Crystal & Symmetry & Case & Method & Remark & Result & measured \\
\hline
Ag2SnTe2Se & Cmc21 & Ag vacancy & the study of a defect in DD-RSH-CAM (with r2SCAN+rVV10's lattice and size correction) & - & defect acceptor ionization energy E_A − E_V from DD-RSH-CAM 0.14 eV; min(E_T − E_V, E_C − E_T) for the deepest defect level in DD-RSH-CAM 0.14 eV & - \\
InAsS & P21/m & - & HSE06 & - & calculated bandgap energy 1.18 eV & - \\
Nb13W3 & Amm2 & - & r²SCAN & - & volume per atom 17.5 Å³/atom & - \\
CaLaNiFeO6 & Pc & - & r²SCAN & - & ΔE_f -2.39 eV/atom & - \\
La2Zr2O7 pyrochlore & - & (331) face & r²SCAN & - & surface energy γ 1.24 J m-2 & - \\
cubic Li13P4N10Br3 & Fm-3m, cubic & - & a calculation of effective masses (r2SCAN on HSE06's structure, without spin-orbit coupling) & - & m*_DOS,e 0.74 m_e; hole DOS mass 5.19 m_e; mean hole effective mass m_h* 3.57 m_e; smallest vertical gap to the next band up among states near the conduction band edge 1.09 eV; lightest principal electron mass 0.77 m_e; electron effective mass in the heaviest direction 0.77 m_e & - \\
cubic Mn9Co7 & Pm-3m, cubic & - & r²SCAN & - & average energy of a set of vacancies 2.39 eV & - \\
monoclinic YO(OH) & - & (001) face & r²SCAN & - & surface energy γ 0.42 J m-2 & - \\
B2 YIn & - & - & r2SCAN+rVV10 & - & calculated bandgap energy 0.00 eV & - \\
cubic Sc32NiSb31 & Im-3m, cubic & - & r²SCAN & - & volume per atom 23.5 Å³/atom & - \\
Ta6S & P-1 & - & r²SCAN & - & elongation of the Wulff shape 1.08; equilibrium crystal shape (ECS) flatness 1.12; Wulff area fraction of the main facet family 20.5 %; area-weighted mean surface energy from the Wulff construction 2.26 J m-2; ΔE_f (5 nm particle) -0.008 eV/atom; sphericity Ψ of the equilibrium particle shape 0.94 & - \\
monoclinic CaCuAs2O7 & P21/c, monoclinic & - & GGA-PBEsol & - & volume per atom 12.8 Å³/atom & volume 12.97 Å³/atom (diffraction) \\
monoclinic ordered BeSnAs1.5P0.5 & C2, monoclinic & (11-1) face & band alignment (HSE06, as a correction to r2SCAN+rVV10) & - & HSE06 limiting injection barrier from Si -0.19 eV; energy barrier for hole transfer from silicon at the most stable face with the HSE06 hybrid functional -0.19 eV; ΔE_c relative to Si (HSE06, lowest-energy surface) 0.41 eV & - \\
Ag2CdSnTe2Se2 & C2 & (100) surface & r2SCAN+rVV10 & - & surface energy γ 0.30 J m-2 & - \\
triclinic ordered Ag2Sn0.125Ge0.875O3 & P1, triclinic & - & HSE06 & - & mass density 6.35 g/cc; energy above the convex hull of competing phases 35 meV atom⁻¹ & - \\
Cu4MnTe4 & I-42m & (112) surface & r²SCAN & - & OH adsorption energy (r2SCAN) 0.74 eV; OOH adsorption energy (r2SCAN) 4.04 eV; r2SCAN adsorption energy difference (OH minus OOH) -3.305 eV & - \\
tetragonal Ag16GaB15Se32 & I-4, tetragonal & (102) face & r²SCAN & - & surface energy γ 0.27 J m-2 & - \\
orthorhombic TiV3C & Pnma, orthorhombic & - & r²SCAN & - & mass density 5.88 g/cc; energy above the convex hull of competing phases 83 meV atom⁻¹; cohesive energy 5.60 eV/atom; DOS at the Fermi level 0.68 per eV per atom & - \\
monoclinic Sc2Ti2O7 & C2/m, monoclinic & (111) face & HSE06, as a correction to r2SCAN & about 0.9 eV more on a face of like energy & ionization energy (HSE06) 7.80 eV; HSE06 electron affinity 2.37 eV & - \\
Ti2GeSi3 & Pmmn & - & r²SCAN & - & volume per atom 14.7 Å³/atom & - \\
Sc5S7 & C2/m & interstitial As & r²SCAN & - & As binding energy (one added atom) -2.51 eV; relaxation volume of one As interstitial 30.3 Å3; change in total cell magnetisation on addition of one arsenic atom 0.00 μB & - \\
Fe2P-type Pt2Ge & - & - & r2SCAN+rVV10 & - & volume per atom 15.3 Å³/atom & - \\
Ag8Cd4SnSi3Te8Se8 & C2 & - & r²SCAN & - & r2SCAN-calculated ε_inf 8.63 & - \\
cubic Hf32C31 & Pm-3m, cubic & ISPIN = 1 & r²SCAN & - & mass density 12.64 g/cc; cohesive energy 8.10 eV/atom; DOS at the Fermi level 0.123 per eV per atom & - \\